Computed values

ZnCd3S2Se2 (space group Pmm2, No. 25) by Stillinger-Weber (force field) => V/N 24.9 Å³ per atom
Mg3Au (space group P63/mmc) by DFT (PBE) => V/N 20.5 Å³ per atom; vs observed: volume 19.72 Å³/atom (diffraction)
Ti2WSi2Ge4 (space group C2) by PET-OMAD-S (machine-learned potential) => V/N 14.7 Å³ per atom
Si2N2O (space group Cmc21) by MACE-MPA-0 (machine-learned potential) => V/N 12.2 Å³ per atom; vs observed: volume 11.82 Å³/atom (diffraction)
cubic InP (space group F-43m, No. 216) by DFT (PBEsol) => V/N 25.4 Å³ per atom; vs observed: volume 25.03 Å³/atom (diffraction)
BaNaP (space group P-62m, No. 189) by PBE+D3 (remark: doubtful: the cell isn't fully relaxed) => V/N 28.4 Å³ per atom; vs observed: volume 28.37 Å³/atom (diffraction)
ZnSiN2 (space group R-3m) by SevenNet-l3i5 (machine-learned potential) => V/N 8.9 Å³ per atom
ordered GeS0.75Se1.25 (space group C2, No. 5) by PET-OMat-S (machine-learned potential) => V/N 28.4 Å³ per atom
ScPO4 (space group I-4) by DFT (r2SCAN) => V/N 21.7 Å³ per atom; vs observed: ScPO4 (I41/amd): volume 10.43 Å³/atom (diffraction)
Sn3PbO4 (space group Amm2, No. 38) by SevenNet-0+D3(BJ) (machine-learned potential) => V/N 18.0 Å³ per atom
BaAl2P2 (space group P63/mmc) by BLYP => V/N 26.3 Å³ per atom
AlGa3N3P (space group Cm, No. 8) by PET-MAD-S 1.6 (machine-learned potential) => V/N 13.1 Å³ per atom
NbBiCs4Br9Cl3 (space group Cm, No. 8) by DFT (PBE) => V/N 40.7 Å³ per atom
TaBiO2Se2 (space group Pm, No. 6) by DFT (PBEsol) => V/N 20.6 Å³ per atom
Bi3SbSe2STe3 (space group Cm) by PBE+D3 => V/N 31.1 Å³ per atom
MoHfO5 (space group Pm, No. 6) by SevenNet-l3i5 (machine-learned potential) => V/N 14.3 Å³ per atom